ordered Ga$_{0.5}$Al$_{0.5}$As in P3m1 | HSE06@PBE | computed band-gap energy: 1.56 eV
ordered Sc$_{0.5}$Al$_{0.5}$N in R-3m, (11-20) biaxial strain, ε = +2% | GW (G0W0 from PBE) | computed smallest direct gap: 3.786 eV
Cu$_{2}$CdSn in P-6m2, (11-20) biaxial strain, ε = +1.2% | PW91 | D(E) averaged from about 0.2 eV below to about 0.2 eV above E$_{F}$: 0.463 states/eV per atom | mean Fermi speed: 9.550 10⁵ m/s
MoSSe, 2D sheet, under an in-plane biaxial strain of +4.8% | LDA | IP: 5.46 eV
Ti$_{3}$SiO$_{8}$ in P2/m | PBEsol | electron effective mass m*: 0.94 m_e
BAl$_{3}$As$_{4}$ in Amm2, (100) biaxial strain, ε = -1.5% | PBEsol | orientationally averaged effective hole mass (harmonic average): 0.260 m_e | strain-induced change in total energy: 5.226 meV atom⁻¹ | average in-plane stress (tensile positive): -2.739 GPa
Co$_{2}$Ni$_{5}$ in Immm | PBEsol | first-shell Ni bond distance (max.): 2.460 angstrom
Y$_{3}$BiO$_{4}$Se$_{2}$ in Amm2, (010) biaxial strain, ε$_{∥}$ = +1%, ε$_{⊥}$ = 0 | LDA | strain-induced change in total energy: 2.302 meV atom⁻¹ | average in-plane stress (tensile positive): 2.120 GPa
ordered PtGe$_{0.5}$Si$_{0.5}$ in Pmc2$_{1}$, (001) biaxial strain, ε = -1% | PBE | volume per atom: 16.1 Å³ per atom
InSb (indium antimonide), +1% uniaxial deformation along [110] | PBE+D3 | strain-induced change in total energy: 0.564 meV atom⁻¹ | axial stress under uniaxial loading (tensile positive): 0.519 GPa
ZnPbO$_{2}$ in P4mm | r2SCAN+rVV10 | computed smallest direct gap: 2.077 eV
zinc-blende boron antimonide | HSE06@PBE | computed band-gap energy: 1.23 eV
ordered Mg$_{0.5}$Cd$_{0.5}$In$_{2}$Se$_{4}$ in F-43m | LDA | volume per atom: 25.7 Å³ per atom
NbMoCo$_{6}$ in P-6m2, -2.4% uniaxial deformation along [11-20] | PBE | lattice constant a: 5.133 angstrom | lattice constant c: 4.135 angstrom | density ρ: 9.708 g/cm3 | avg. NN distance r$_{NN}$: 2.452 angstrom | shortest Nb–neighbor distance in the first coordination shell: 2.505 angstrom | first-shell Nb bond distance (max.): 2.586 angstrom
ordered MnGa$_{0.5}$Al$_{0.5}$Ge in P4mm | r2SCAN | computed band-gap energy: 0.00 eV
rhombohedral chromium(III) chloride | r2SCAN+rVV10 | net spin moment: 0.75 Bohr magnetons per atom; vs measured: saturation moment per atom = 0.72 μB (in a saturating field, magnetometry)
VNbO$_{4}$ in Cmmm | PBE | net spin moment: 0.31 Bohr magnetons per atom
La$_{2}$AuZn in P4/mmm, (001) biaxial strain, ε = +1.6% | PBE | volume per atom: 27.3 Å³ per atom
Ta$_{3}$V$_{3}$B$_{8}$ in Cm | LDA | computed band-gap energy: 0.00 eV
cubic double perovskite barium iron molybdate, P = 6 GPa | LAK | net spin moment: 0.40 Bohr magnetons per atom; vs measured: Ba2FeMoO6 (double perovskite, Fm-3m) at ambient pressure: saturation moment per atom = 0.3 μB (polycrystal, high-field value, low temperature, SQUID magnetometry)
ZrMoN2 in P-3m1, +1.5% biaxial strain in the (0001) plane | PBEsol | strain-induced change in total energy: 7.626 meV atom⁻¹ | average in-plane stress (tensile positive): 7.684 GPa
Fe$_{2}$Ni$_{5}$ in R-3m | MACE-MPA-0 (machine-learned potential) | Hill shear modulus: 77.77 GPa | VRH Young's modulus: 205.2 GPa | elastic stiffness constant C$_{11}$: 312.5 GPa | elastic stiffness constant C$_{12}$: 130.1 GPa | elastic stiffness constant C$_{13}$: 109.1 GPa | elastic stiffness constant C$_{33}$: 384.3 GPa
K$_{2}$HgAs in P6$_{3}$/mmc | PET-MAD-S 1.6 (machine-learned potential) (remark: without LO-TO splitting) | top zone-centre optical mode: 140 cm^-1
InGaN2 in P3m1, at 6 GPa | LDA | computed smallest direct gap: 0.617 eV; vs measured: In0.5Ga0.5N (alloy, wurtzite, P63mc): band gap = 1.75 eV (film, 295 K, optical absorption)
rock-salt lead telluride | GW (G0W0 from PBEsol) | computed smallest direct gap: 1.053 eV; vs measured: smallest direct gap = 0.32 eV (rocksalt, 300 K)
TaWO$_{4}$ in Cmmm, P = 5 GPa | LDA | D(E) averaged from about 0.2 eV below to about 0.2 eV above E$_{F}$: 0.449 states/eV per atom
Zn$_{5}$Sn in R32, P = 10 GPa | PBEsol | D(E) averaged from about 0.2 eV below to about 0.2 eV above E$_{F}$: 0.307 states/eV per atom
Ca$_{4}$PdO$_{6}$ in R-3c, (0001) biaxial strain, ε = -1.2% | PBE | electron effective mass m*: 1.72 m_e
W$_{5}$MoN$_{6}$ in P-6m2, P = 5 GPa | LDA | computed band-gap energy: 0.00 eV
ordered InP$_{0.5}$As$_{0.5}$ in Cm, +2% uniaxial deformation along [100] | PBE | lattice constant a: 22.76 angstrom | lattice parameter b: 4.268 angstrom | lattice constant c: 7.450 angstrom | density ρ: 4.927 g/cm3 | avg. NN distance r$_{NN}$: 2.621 angstrom | shortest P–neighbor distance in the first coordination shell: 2.590 angstrom
Y2GeSiO7 in Cm | r2SCAN | lattice constant a: 6.946 angstrom | lattice parameter b: 9.070 angstrom | lattice constant c: 4.847 angstrom | density ρ: 4.342 g/cm3 | avg. NN distance r$_{NN}$: 1.780 angstrom | conventional unit cell angle β: 102.0 deg
ordered In$_{0.5}$Al$_{0.5}$YN$_{2}$ in P3m1, (0001) biaxial strain, ε = -1% | CHGNet 0.3.0 (machine-learned potential) | volume per atom: 15.8 Å³ per atom